DFT results

Ba2SnTiO6 (Fm-3m), -4.5% uniaxial strain along [110]
functional: r2SCAN
computed bandgap energy: 3.40 eV

Al2Ge2Te7 (C2/m)
functional: HSE06
computed bandgap energy: 0.00 eV

4H-zinc monosulfide, -0.5% biaxial strain in the (11-20) plane
functional: evGW@r2SCAN
computed bandgap energy: 4.01 eV
experimental value: unstrained ZnS (4H, P63mc): band gap 3.85 eV

K3SbO4 (P-43n), on the lattice of Ag3SbO4
functional: HSE06
computed bandgap energy: 5.03 eV

CoTaZrSi2 (I-4m2)
functional: PBEsol+SOC
computed bandgap energy: 0.00 eV

NbTaPb4Li6N8 (C2)
functional: LC-ωPBE
computed bandgap energy: 6.94 eV

Ti4C2TeSe (P-6m2)
functional: PBEsol
computed bandgap energy: 0.00 eV

Cd5ZnS3Se3 (P3m1), -0.75% biaxial strain in the (10-10) plane
functional: HSE06@PBE
computed bandgap energy: 1.52 eV

AlCu2Ti (P4/mmm)
functional: r2SCAN
computed bandgap energy: 0.00 eV

CoRuSc4 (I422), at 4 GPa
functional: HSE06
computed bandgap energy: 0.00 eV

C29H23OP (Cc), at 1 GPa
functional: DD-r2SCANH
computed bandgap energy: 5.79 eV

calcium selenite (P2_1/c)
functional: evGW@r2SCAN
computed bandgap energy: 7.14 eV

PtSSe (I2_12_12_1), on the lattice of SnSSe
functional: optB88-vdW
remark: doubtful: it relaxed to a cell whose proportions differ from the given one's by over 8%
computed bandgap energy: 0.00 eV

GaInBa2O5 (Cm), -0.5% biaxial strain in the (001) plane
functional: HSE06
computed bandgap energy: 3.55 eV

H6SeSBr2 (R3m), +1% biaxial strain in the (0001) plane
functional: sX-LDA
computed bandgap energy: 4.95 eV

MnAl (P4/mmm)
functional: BLYP
computed bandgap energy: 0.00 eV

ULi4Rb2O6 (P-3m1)
functional: PBEsol
computed bandgap energy: 2.16 eV

Cd5BeSe4Te2 (P3m1)
functional: TPSSh
computed bandgap energy: 0.93 eV

CuAgCo4 (Amm2)
functional: HISS
computed bandgap energy: 0.00 eV

InRbP (C2/m)
functional: SCAN
computed bandgap energy: 0.81 eV

Sr3CoC3P2N (Pm)
functional: SCAN0
computed bandgap energy: 1.48 eV

Ti5Te4 (I4/m), +1.6% biaxial strain in the (100) plane
functional: r2SCAN-L
computed bandgap energy: 0.00 eV

C8H7BrO2 (P-1), at 4 GPa
functional: DSH
computed bandgap energy: 4.24 eV

MoTi3Ge2 (P-3m1)
functional: HSE06
computed bandgap energy: 0.00 eV

In4Ni (Im-3m)
functional: MS-B86bl
computed bandgap energy: 0.00 eV

Chevrel-phase Mo3Te4, +1.6% biaxial strain in the (11-20) plane, other dimensions held
functional: BEEF-vdW
computed bandgap energy: 0.00 eV
experimental value: unstrained Mo3Te4 (hR15, R-3): band gap 0 eV (a metal, no gap)

Sn2NbSe3S3 (R3)
functional: PBEsol+DMFT
computed bandgap energy: 0.00 eV

CuLiRbAs (P2_1/m), +2% biaxial strain in the (001) plane
functional: HSE06
computed bandgap energy: 1.24 eV

Y2H2BrI3 (P-3m1), P-3m1 order with 5% unlike pairs
functional: LDA
computed bandgap energy: 2.76 eV

icosahedral boron arsenide (B6As), +2.25% shear strain between [0001] and [11-20]
functional: PBEsol+D3(BJ)
computed bandgap energy: 2.42 eV
experimental value: unstrained B6As (R-3m): band gap 3.47 eV (0 K, photoluminescence at 8-294 K)

C6H4S4 (P-1), at 2 GPa
functional: HSE06+D3(BJ)
remark: doubtful: the cell isn't fully relaxed
computed bandgap energy: 2.38 eV

C4H4N8O2 (P2_1/c)
functional: N12-SX
computed bandgap energy: 3.35 eV